[DFT (PBEsol)] LiBeP in P-6m2: average volume per atom = 14.4 Å3/atom [lab value: LiBeP (P4/nmm): volume = 13.15 Å³/atom (diffraction)]
[PET-OMat-S (machine-learned potential)] TaAu4 in I4/m: average volume per atom = 17.7 Å3/atom
[PBEsol+D3(BJ)+U] Ag2Au2SnPbO4 in C2: average volume per atom = 15.8 Å3/atom
[WC] InAl3N4 in P3m1, +0.8% biaxial strain in the (0001) plane: average volume per atom = 11.9 Å3/atom
[SCAN+rVV10] CsKAuAs in Ama2: average volume per atom = 32.9 Å3/atom
[DFT (PBEsol)] rock-salt SrO in Fm-3m, +1.6% biaxial strain in the (001) plane: average volume per atom = 17.3 Å3/atom [lab value: unstrained SrO (Fm-3m): volume = 17.19 Å³/atom (298 K, diffraction)]
[r²SCAN+rVV10] Ag2PdS2 in Cmc2_1: average volume per atom = 18.1 Å3/atom
[DFT (PBEsol)] La3PdAl3Si2 in P-62m: average volume per atom = 21.5 Å3/atom
[WC] ScAl2N3 in I-4m2, at a pressure of 5 GPa: average volume per atom = 11.4 Å3/atom
[MS-PBEl] HfCrSi2C4 in P3m1: average volume per atom = 12.0 Å3/atom
[DFT (LDA)] ReFe2In in Fm-3m: average volume per atom = 13.0 Å3/atom
[DFT (r2SCAN)] lithium zinc phosphide (LiZnP) in P6_3mc: average volume per atom = 14.9 Å3/atom [lab value: LiZnP (F-43m): volume = 16.08 Å³/atom (diffraction)]
[vdW-DF-cx] Sr2Ru4GaGeAs2 in Amm2: average volume per atom = 19.0 Å3/atom
[DFT (r2SCAN)] alpha-iron disilicide, -2.4% (001) biaxial strain: average volume per atom = 11.8 Å3/atom [lab value: unstrained FeSi2 (P4/mmm): volume = 12.88 Å³/atom (diffraction)]
[DFT (LDA)] SiAsS in P-1 (remark: doubtful: it relaxed to a cell whose proportions differ from the given one's by over 8%): average volume per atom = 21.3 Å3/atom
[DFT (PBEsol)] RhPt in Pmmn: average volume per atom = 14.3 Å3/atom
[DFT (r2SCAN)] MnFeSn2 in Fm-3m: average volume per atom = 18.8 Å3/atom
[vdW-DF3-opt1] Sr6SiGeO2 in Imm2, at a pressure of 2 GPa: average volume per atom = 24.0 Å3/atom
[HISS+SOC] TlCdRhCl6 in P312: average volume per atom = 28.8 Å3/atom
[DFT (PBEsol)] AlB2 in P6/mmm, +1.2% uniaxial strain along [11-20]: average volume per atom = 8.5 Å3/atom
[rVV10] Sc2ZrS4 in Cmmm: average volume per atom = 20.1 Å3/atom
[r²SCAN+rVV10] LaPtNiSn in R3m: average volume per atom = 21.2 Å3/atom
[r²SCAN+SOC] Ir2ZnSi in P4/mmm: average volume per atom = 13.3 Å3/atom
[DFT (PBEsol)] Cs2ThPbSeS3 in Pm: average volume per atom = 31.9 Å3/atom